Simulation summary

Q: What does DFT-PBE give for HP3-S2Si (-1.5% biaxial strain in the (001) plane)?
A: The mean atomic volume is 23 Å³ per atom.
In the lab, unstrained S2Si (I-42d) shows a volume of 21.34 Å³/atom (diffraction).